We ran vdW-DF3-opt2 on spinel Cr2CdO4 (space group Fd-3m) and found that its V/N is 11.4 Å³ per atom. As measured, it has a volume of 11.34 Å³/atom (diffraction).
When Ti3O7H2 (space group C2/m) is calculated with PBE, the V/N is 12.1 Å³ per atom. Measurements on it find a volume of 11.31 Å³/atom (300 K, diffraction).
We ran PBEsol on Ti3Na2O7 (space group P2_1/m) and found that its V/N is 12.0 Å³ per atom. As measured, it has a volume of 12.16 Å³/atom (diffraction).
When Cu3Au-type PbPd3 is calculated with optB88-vdW, the V/N is 17.4 Å³ per atom. Experimentally, it has a volume of 16.16 Å³/atom (diffraction).
When triclinic Mo2Ag2O7 is calculated with HSE06 (remark: it relaxed far from the starting structure), the V/N is 14.3 Å³ per atom. In experiments on it, the volume is 13.36 Å³/atom (diffraction).
We ran vdW-DF-cx on SnCs2P2Se6 (space group P2_1/c) and found that its V/N is 32.2 Å³ per atom. In the lab, it shows a volume of 32.97 Å³/atom (293 K, diffraction).
We ran vdW-DF3-opt2 on RbBi2 (space group Fd-3m) and found that its V/N is 36.4 Å³ per atom.
We ran HSEsol on FeKO2 (space group Pbca) and found that its V/N is 15.2 Å³ per atom. In the lab, it shows a volume of 15.55 Å³/atom (diffraction).
We ran PBEsol on Ga3Rh (space group P4_2/mnm) and found that its V/N is 17.1 Å³ per atom. Experimentally, Ga3Rh (Cmc21) has a volume of 15.56 Å³/atom (diffraction).
We ran HSEsol on Sn2ZnSr2OS6 (space group P-42_1m) and found that its V/N is 24.2 Å³ per atom.
When SeCl4 (space group C2/c) is calculated with HSEsol, the V/N is 30.8 Å³ per atom. As measured, it has a volume of 27.18 Å³/atom (diffraction).
We ran HSE06+D3 on berthierite (FeSb2S4) (space group Pnma) (remark: D3 may have made this false) and found that its V/N is 20.8 Å³ per atom. Measurements on FeSb2S4 (Pnma) find a volume of 21.77 Å³/atom (diffraction).
We ran r2SCAN+rVV10 on perovskite MnRbF3 and found that its V/N is 14.9 Å³ per atom.
We ran r2SCAN0 on Li2O (space group Fm-3m) and found that its V/N is 7.8 Å³ per atom. As measured, it has a volume of 8.22 Å³/atom (diffraction).
When tetragonal Cd3P2 is calculated with r2SCAN0, the V/N is 23.6 Å³ per atom. When Cd3P2 (Pn-3m) is measured, the volume is 22.25 Å³/atom (diffraction).
We ran RPBE on tetragonal CeC2 (space group I4/mmm) and found that its V/N is 15.4 Å³ per atom. In the lab, it shows a volume of 16.21 Å³/atom (diffraction).